[r2SCAN meta-GGA] Li2HfTeO6 (space group R-3): density = 6.45 g/cm^3, energy of cohesion = 5.21 eV atom⁻¹
[r2SCAN+U] MgNiTi₂O₆ (space group R3): enthalpy of formation = -2.87 eV atom⁻¹
[HSE06 hybrid DFT] Th₁₁O₁₂Te₁₀ (space group I4/mmm): calculated electronic band gap = 0.93 eV
[HSE06 hybrid DFT] PdAlF5 (space group C2/c): calculated electronic band gap = 3.79 eV
[r2SCAN+rVV10] NiAs-type scandium monotelluride (space group P6₃/mmc): enthalpy of formation = -1.35 eV atom⁻¹
[r2SCAN meta-GGA] TiMoSb (space group I4/mmm): density = 7.75 g/cm^3, energy above the lowest-energy combination of other phases = 260 meV/atom, energy of cohesion = 4.40 eV atom⁻¹, DOS at the Fermi level = 0.69 per eV per atom
[r2SCAN meta-GGA] Ta₂PtAl₃ (space group P6₃/mmc): bulk modulus K = 193 GPa
[r2SCAN meta-GGA] In₃Si₂₃ (space group Pm-3n): calculated electronic band gap = 0.00 eV
[r2SCANh] PtSb₃₂O₄₇ (space group P1): calculated electronic band gap = 2.49 eV
[r2SCAN+U] Li₂NiCoO₄ (space group P-1): site magnetic moment (max.) = 0.96 μB, volume magnetization μ_0M = 0.00 T, E(lowest non-FM order) − E(FM) = -5.3 meV per magnetic atom
[r2SCAN meta-GGA] HfNi₃ (space group I4/mmm): bulk modulus K = 197 GPa
[r2SCAN meta-GGA] MgSi₂O₅ (space group Ima2), (100) face: surface energy per unit area = 1.06 J/m^2
[r2SCAN meta-GGA] Pr₂TcO₅ (space group I4/m): bulk modulus K = 152 GPa
[r2SCAN meta-GGA] Ca8Sn (space group I4/mmm): calculated electronic band gap = 0.00 eV
[r2SCAN+rVV10] MgZnAs2 (space group P21/c): enthalpy of formation = -0.38 eV atom⁻¹
[r2SCAN meta-GGA] KSc₃Zr₂S₆ (space group P-3m1): atomic volume = 19.3 Å3/atom
[r2SCAN meta-GGA] titanium diboride (TiB₂) (space group P-3m1): density = 4.14 g/cm^3, energy of cohesion = 6.36 eV atom⁻¹, DOS at the Fermi level = 0.269 per eV per atom [expt.: TiB2 (P6/mmm): density 4.45 g/cm³ (ceramic, commercial tile, bulk density), cohesive energy 1860 kJ/mol, or 6.426 eV per atom]
[r2SCAN meta-GGA] MgZr₃N (space group Pm-3m), (110) face: surface energy per unit area = 2.05 J/m^2
[r2SCAN meta-GGA] Mg6Zn5In2Sb2O18F2 (space group I-4), (101) surface (remark: may be polar): surface energy per unit area = 1.38 J/m^2
[HSE06 hybrid DFT] NiAs-type barium oxide (space group P6₃/mmc): calculated electronic band gap = 3.80 eV [expt.: BaO (Fm-3m): band gap 3.95 eV]
[r2SCAN+rVV10] Y₂CdSe₄ (space group Cmc2₁): net magnetic moment μ = 0.00 μB per atom
[r2SCAN meta-GGA] CsPr₃Ru₄Ir₄Sn₂Si₆ (space group P-4m2): density = 8.74 g/cm^3, energy above the lowest-energy combination of other phases = 58 meV/atom, DOS at the Fermi level = 0.35 per eV per atom
[r2SCAN meta-GGA] Mn₄SiBi₂ (space group I4/mcm): atomic volume = 19.1 Å3/atom
[r2SCAN+rVV10] Ba₂As (space group P-3m1): bulk modulus K = 13 GPa
[r2SCAN meta-GGA] TlAgMgCdSe₄ (space group P-42c), (100) face: surface energy per unit area = 0.43 J/m^2
[r2SCAN+rVV10] ScSiTe₃ (space group P-1): modulus of rigidity = 16 GPa, Young's modulus = 38 GPa
[r2SCAN meta-GGA] Ca23PdSn4O32 (space group P2/m), (100) surface: surface energy per unit area = 0.75 J/m^2
[HSE06 hybrid DFT] CeTh₃O₈ (space group Pm-3m): calculated smallest direct band-gap energy E_g,dir = 3.53 eV
[r2SCAN meta-GGA] TaNi₄IrAuTe₂ (space group C2/m), (100) face: adsorption energy of the undissociated H₂O molecule with the r²SCAN meta-GGA = -0.25 eV
[r2SCAN meta-GGA] La₁₂PuIr₅O₃₆ (space group P-1): site magnetic moment (max.) = 1.13 μB, volume magnetization μ_0M = 0.04 T, E(lowest non-FM order) − E(FM) = -12 meV per magnetic atom
[r2SCAN meta-GGA] ZnGa₂AlGeN₅ (space group P1): net magnetic moment μ = 0.00 μB per atom
[r2SCAN meta-GGA] Sc₂Zr₆C₇ (space group Fm-3m), H interstitial: binding energy of an extra hydrogen atom to the host lattice = 1.17 eV, volume change on inserting one H atom = -0.5 Å3, change in the cell's net magnetic moment due to a single hydrogen interstitial = 0.00 μB